Calculated properties

PbSn₂Ca₃Te₆ [C2/m] by r²SCAN -> volume per atom 33 Å³/atom
Ga₂AlPBi₂ [I4̄m2] by r²SCAN -> crystal density 6.150 g/cm^3, average nearest-neighbor distance ⟨dNN⟩ 2.587 Å, unit-cell parameter a 4.262 Å, lattice parameter c 18.29 Å, average distance from the Bi site to its 4 nearest neighbors 2.699 Å
InMo₃ [P4/mmm] by vdW-DF3-opt1 -> volume per atom 17 Å³/atom
Tl₂SiSe₃ [P1̄], -0.8% biaxial strain in the (001) plane by HSE -> unit-cell parameter a 7.061 Å, lattice constant b 7.038 Å, lattice parameter c 8.886 Å, crystal density 6.002 g/cm^3, average nearest-neighbor distance ⟨dNN⟩ 2.548 Å, shortest center-to-vertex distance in the Si coordination polyhedron 2.233 Å [measured: Tl2SiSe3 (P-1): a = 6.875, b = 6.866, c = 8.731 Å (X-ray diffraction, on the paper's own axes); unstrained Tl2SiSe3 (triclinic, P-1): density = 6.49 g/cm³ (X-ray density)]
TiSe₂ [P6₃mc], -1.6% biaxial strain in the (0001) plane by r²SCAN -> N(E) within ~0.2 eV of EF 0.278 states/eV per atom
FeLiBr₄ [I4̄] by r²SCAN -> largest atomic spin magnetic moment 3.868 Bohr magnetons
CrMoN [P4/nmm] by HSE -> lowest zone-centre optic mode frequency (negative when imaginary) 126.1 cm-1
AlTi₄AsN₂ [P6̄m2] by PET-MAD-S 1.6 (machine-learned potential) -> second-order elastic constant C44 145.1 GPa, Poisson's ratio (Hill) 0.229, longitudinal sound velocity vl (polycrystalline) 7.678 km/s, vt (polycrystal) 4.551 km/s, ΘD (elastic) 637.4 K
PdPt₆Ti [P4/mmm], -2% biaxial strain in the (001) plane by MACE-MPA-0 (machine-learned potential) -> lowest zone-centre optic mode frequency (negative when imaginary) 76.48 cm-1
ordered Mg₀.₈Cd₀.₂O [I4/m] by WC (remark: doubtful) -> reciprocal of the direction-averaged inverse hole effective mass 1.587 m_0
Sr₂Ca₂Mg₂P₂BiSb [Cm] by GGA-PBEsol -> reciprocal of the direction-averaged inverse hole effective mass 0.354 m_0, Hill shear modulus 25.40 GPa, Young's modulus (Voigt–Reuss–Hill average) 63.10 GPa, maximum zone-centre vibrational frequency of the computational cell 307.8 cm-1, ΔH_mix relative to SrCaMgPSb (Cmc21) and SrCaMgPBi (Cmc21) 0.934 meV/atom, Poisson's ratio (Hill) 0.242
PtPd₂Cs₂Se₄ [Fmmm] by GGA-PBEsol -> vt (polycrystal) 1.171 km/s, ΘD (elastic) 127.7 K
Cs4OBrI [I4mm] by r²SCAN -> crystal density 3.942 g/cm^3, average nearest-neighbor distance ⟨dNN⟩ 3.134 Å, unit-cell parameter a 5.835 Å, lattice parameter c 18.66 Å, average distance from the Cs site to the atoms in its nearest-neighbour shell 2.875 Å
Zn₃Se₂Te [Imm2] by GGA-PBEsol -> lowest zone-centre optic mode frequency (negative when imaginary) 57.53 cm-1
Cd3ZnSe4 [R3m] by r²SCAN (remark: without LO-TO splitting) -> ω_max(Γ) 222 cm-1
PdRaI₆ [R3̄m] by GGA-PBEsol -> N(E) within ~0.2 eV of EF 0.305 states/eV per atom, Hill shear modulus 9.25 GPa, Young's modulus (Voigt–Reuss–Hill average) 24.07 GPa, second-order elastic constant C11 24.32 GPa, second-order elastic constant C12 12.62 GPa, second-order elastic constant C13 19.48 GPa
V₃Ta₂HfN₆ [P6̄m2] by r2SCAN+SOC -> N(E) within ~0.4 eV of EF 0.338 states/eV per atom
Sr₃BaSbBr₅ [Imm2], -1.6% biaxial strain in the (010) plane by DSH -> theoretical Eg 2.8 eV
ordered CdSe₀.₅Te₀.₅ [P4/mmm] by r²SCAN -> theoretical Eg 0.0 eV
Sn₂ZnBeN₄ [I4̄] by r²SCAN -> volume per atom 12 Å³/atom
Ga5N2As3 [R3m], at 3 GPa by GGA-PBEsol -> lowest zone-centre optic mode frequency (negative when imaginary) 42.33 cm-1
ZrMoCN [P-6] by GGA-PBEsol -> bulk modulus B 253 GPa
In₇As₂Sb₅ [R3m] by r²SCAN -> lowest zone-centre optic mode frequency (negative when imaginary) 21.58 cm-1
Ni₂PdGe₄ [R3̄m], +4.5% biaxial strain in the (0001) plane by r²SCAN (remark: without LO-TO splitting) -> ω_max(Γ) 266 cm-1